Computed values

formula & symmetry & system & theory & remark & result & measured \\
\hline
CoGe$_{2}$ (cobalt digermanide) & P4$_{2}$/mnm & - & PET-OMat-S (machine-learned potential) & - & Voigt–Reuss–Hill shear modulus 56.69 GPa; polycrystalline Young's modulus (Hill) 145.3 GPa; relative total energy (I4/mcm phase taken as zero) 49.63 meV/atom; VRH Poisson's ratio 0.282 & - \\
HgZnSSe & R3m & -3% equibiaxial strain in (0001) & PBE0 & - & calculated band-gap energy 1.26 eV & - \\
CuAgSn & R$\bar{3}$m & - & vdW-DF2 & - & density of states within about 0.2 eV of the Fermi energy 0.301 states/eV per atom & - \\
ZrTiS$_{6}$ & P$\bar{1}$ & - & HSE06+D3(BJ) & - & calculated band-gap energy 1.48 eV & - \\
AuCu3-type uranium trialuminide & - & +1.5% strain applied along the [001] axis & HSE06 & not the ground state; doubtful & minimum optical phonon frequency ω$_{min}$ at the Γ point (imaginary modes negative) 156.6 cm^-1 & - \\
CrCo$_{3}$S$_{4}$ & P$\bar{4}$3m & +2% equibiaxial strain in (001) & optB88-vdW & - & mean atomic volume 17.3 Å3/atom & - \\
C$_{10}$H$_{4}$N$_{2}$S$_{2}$ & P2$_{1}$/c & +2% equibiaxial strain in (010) & r2SCAN+D3(BJ) & - & mean atomic volume 12.5 Å3/atom & unstrained C10H4N2S2 (P21/c): volume = 12.86 Å³/atom (293 K, diffraction) \\
Cs$_{2}$Tl$_{3}$I$_{2}$Br$_{3}$ & C2/m & - & LAK & - & hole effective mass (harmonic mean over directions) 0.960 m₀ & - \\